At the r²SCAN level, Co1 Sc1 Si2 Ti1 (C2/m) shows a formation energy of -0.78 eV per atom.
At the PBEsol level, Al7 Fe1 Nb2 Ti2 (Imm2) shows a density of states within about 0.4 eV of the Fermi level of 0.620 states/eV per atom.
According to HSE06+D3(BJ), P (R-3m) has a volume of 16.6 Å³ per atom. In experiments on P (Cmce), the volume is 19.03 Å³/atom (293 K, diffraction).
According to r²SCAN, Ni2 Si2 Ti1 Zr1 (R3m) has a volume of 15.2 Å³ per atom.
According to r2SCAN+D3(BJ), As1 Bi2 Se2 (C2/m) (P = 6 GPa) has a lattice constant a of 10.73 Å, a lattice constant b of 4.049 Å, a lattice constant c of 12.35 Å, a density of 8.771 g/cm³, a mean distance to the nearest neighbour of 2.642 Å and a shortest distance from Bi to its first shell of neighbours of 2.657 Å.
According to PET-MAD-S 1.6 (machine-learned potential), Al1 Hg1 In1 S2 Te2 (C2) has a shear modulus (Hill average) of 17.15 GPa, a Young's modulus (Hill average) of 43.63 GPa, a Poisson's ratio (Hill average) of 0.272, a longitudinal speed of sound in a polycrystal of 3.220 km/s, a transverse speed of sound in a polycrystal of 1.802 km/s and an elastic Debye temperature of 192.8 K.
According to HSE06+D3(BJ), Hf2 Nb1 S8 Sn1 (P2/m) (ε = +2% along [001], all other strain components zero) has a calculated band gap of 0.00 eV.
According to PET-MAD-S 1.6 (machine-learned potential), Al2 F8 Hf1 (C2/m) (at the lattice parameters of HfGa<sub>2</sub>F<sub>8</sub>) has a bulk modulus of 42 GPa.
According to PET-OMat-S (machine-learned potential), C5 Cu1 N6 O1 Os1 (I4mm) has an elastic constant C44 of 3.79 GPa and a Poisson's ratio (Hill average) of 0.329.
According to PBEsol, Au1 Ge1 Rh1 S4 (Imma) (-2.25% equibiaxial strain in (100)) has a mean in-plane stress, positive in tension of -3.975 GPa.
According to PET-OMat-S (machine-learned potential), Al1 Na2 Sc1 Te4 (P2/m) has a volume of 28.7 Å³ per atom.
At the r²SCAN level, Ge2 Rh2 U1 (I4/mmm) ([100] axis strained uniaxially by +2.4%) shows a magnetic moment of 0.04 μB per atom.